First-principles data

With DFT-LDA, we obtain for tetragonal BaO₃Ti [P4mm, tetragonal] (remark: without LO-TO splitting) a top zone-centre optical mode of 508 cm-1. In experiments on it, the highest zone-centre phonon is 519 cm⁻¹ (polycrystal, Raman).
With PET-OMAD-S (machine-learned potential), we obtain for GeSi5 [P3m1] (remark: without LO-TO splitting) a top zone-centre optical mode of 495 cm-1.
With PET-OMat-S (machine-learned potential), we obtain for ordered AlP₀.₅As₀.₅ [R3m, rhombohedral] (remark: without LO-TO splitting) a top zone-centre optical mode of 408 cm-1.
With GGA-PBEsol, we obtain for hcp Cu [P6₃/mmc, hexagonal] ((112̄0) plane strained biaxially by +3%, remaining dimensions unchanged) (remark: without LO-TO splitting) a top zone-centre optical mode of 220 cm-1.
With GGA-PBEsol, we obtain for AlTi [P4/nmm, tetragonal] (remark: without LO-TO splitting) a top zone-centre optical mode of 280 cm-1.
With GGA-PBE, we obtain for alpha-cristobalite O₂Si [P4₁2₁2, tetragonal] (ε_[001] = -1%, uniaxial) (remark: without LO-TO splitting) a top zone-centre optical mode of 1169 cm-1. Measurements on unstrained O2Si (P41212) find a highest zone-centre phonon of 1196 cm⁻¹ (powder, infrared spectroscopy).
Calculations on C₃GeSi₃Sn [Pm, monoclinic] with PET-MAD-S 1.6 (machine-learned potential) (remark: without LO-TO splitting) yield a top zone-centre optical mode of 893 cm-1.
With GGA-PBEsol, we obtain for ordered MgHf₀.₅Zr₀.₅O₃ [Fm3̄m, cubic] (remark: without LO-TO splitting) a top zone-centre optical mode of 929 cm-1.
With PET-OMat-S (machine-learned potential), we obtain for GaRu₃ [I4/mmm, tetragonal] (remark: without LO-TO splitting) a top zone-centre optical mode of 232 cm-1.
With GGA-PBE, we obtain for a sheet of BiSSbTe₂ (under an in-plane biaxial strain of +4.5%) (remark: without LO-TO splitting) a top zone-centre optical mode of 206 cm-1.
With PET-OMat-S (machine-learned potential), we obtain for Ti6BC3 [Amm2] (remark: without LO-TO splitting) a top zone-centre optical mode of 702 cm-1.
With GGA-PBEsol, we obtain for Al4P3As [Cm] (remark: without LO-TO splitting) a top zone-centre optical mode of 430 cm-1.